Calculated properties

G0W0 from r2SCAN gives K2NaInBi2 (Ibam) (start: r²SCAN) a lowest direct Eg^QP (G0W0 from r2SCAN) of 0.84 eV and a minimum direct gap minus fundamental gap from G0W0 on top of r2SCAN of 0.00 eV.
G0W0 from r2SCAN gives hexagonal SiP2O7 (P6_3/m) a lowest direct Eg^QP (G0W0 from r2SCAN) of 10.10 eV and a minimum direct gap minus fundamental gap from G0W0 on top of r2SCAN of 0.00 eV.
G0W0 from r2SCAN gives LaAsS (Pnma) (start: r²SCAN) a lowest direct Eg^QP (G0W0 from r2SCAN) of 0.87 eV and a minimum direct gap minus fundamental gap from G0W0 on top of r2SCAN of 0.00 eV.
G0W0 from r2SCAN predicts that hexagonal SrLiCl3 (P6_3/m) has a lowest direct Eg^QP (G0W0 from r2SCAN) of 8.44 eV and a minimum direct gap minus fundamental gap from G0W0 on top of r2SCAN of 0.00 eV.
In experiments on KSbS2 (C2/c), the band gap is 1.67 eV (polycrystal, 300 K, database entry flagged as not calculated). G0W0 from r2SCAN predicts that monoclinic KSbS2 (C2/c) (start: r²SCAN) has a lowest direct Eg^QP (G0W0 from r2SCAN) of 2.79 eV and a minimum direct gap minus fundamental gap from G0W0 on top of r2SCAN of 0.05 eV.
G0W0 from r2SCAN gives NaBaH3 (Pm-3m) a lowest direct Eg^QP (G0W0 from r2SCAN) of 4.76 eV and a minimum direct gap minus fundamental gap from G0W0 on top of r2SCAN of 0.57 eV.
G0W0 from r2SCAN predicts that ZrTi2S6 (P-31m) (start: r²SCAN) has a lowest direct Eg^QP (G0W0 from r2SCAN) of 1.43 eV and a minimum direct gap minus fundamental gap from G0W0 on top of r2SCAN of 0.34 eV.
G0W0 from r2SCAN gives Li2MgSi (F-43m) (start: r²SCAN) a lowest direct Eg^QP (G0W0 from r2SCAN) of 2.70 eV and a minimum direct gap minus fundamental gap from G0W0 on top of r2SCAN of 2.09 eV.
G0W0 from r2SCAN gives cubic Sr2LiNaF6 (Fm-3m) a lowest direct Eg^QP (G0W0 from r2SCAN) of 11.08 eV and a minimum direct gap minus fundamental gap from G0W0 on top of r2SCAN of 0.00 eV.
G0W0 from r2SCAN gives rhombohedral LuOCl (R-3m) (start: r²SCAN) a lowest direct Eg^QP (G0W0 from r2SCAN) of 7.12 eV and a minimum direct gap minus fundamental gap from G0W0 on top of r2SCAN of 0.15 eV.
G0W0 from r2SCAN predicts that RhGe3P3 (Cm) (start: r²SCAN) has a lowest direct Eg^QP (G0W0 from r2SCAN) of 1.51 eV and a minimum direct gap minus fundamental gap from G0W0 on top of r2SCAN of 0.18 eV.
G0W0 from r2SCAN gives RhPSe (P213) a lowest direct Eg^QP (G0W0 from r2SCAN) of 2.09 eV and a minimum direct gap minus fundamental gap from G0W0 on top of r2SCAN of 0.28 eV.
Measurements on LiBO2 (P21/c) find an optical gap of 7.56 eV (vacuum-UV transmission cutoff). G0W0 from r2SCAN gives orthorhombic LiBO2 (Pna2_1) a lowest direct Eg^QP (G0W0 from r2SCAN) of 11.99 eV and a minimum direct gap minus fundamental gap from G0W0 on top of r2SCAN of 0.40 eV.
G0W0 from r2SCAN predicts that orthorhombic SnSr2Te3 (Imm2) (start: r²SCAN) has a lowest direct Eg^QP (G0W0 from r2SCAN) of 1.41 eV and a minimum direct gap minus fundamental gap from G0W0 on top of r2SCAN of 0.00 eV.
G0W0 from r2SCAN predicts that tetragonal TaLuO4 (I4_1/a) has a lowest direct Eg^QP (G0W0 from r2SCAN) of 6.75 eV and a minimum direct gap minus fundamental gap from G0W0 on top of r2SCAN of 0.10 eV.
When NaSbS2 (alloy, Fm-3m) is measured, the smallest direct gap is 2.0 eV (film, optical absorption). G0W0 from r2SCAN gives alpha-NaSbS2 (start: r²SCAN) a lowest direct Eg^QP (G0W0 from r2SCAN) of 1.82 eV and a minimum direct gap minus fundamental gap from G0W0 on top of r2SCAN of 0.02 eV.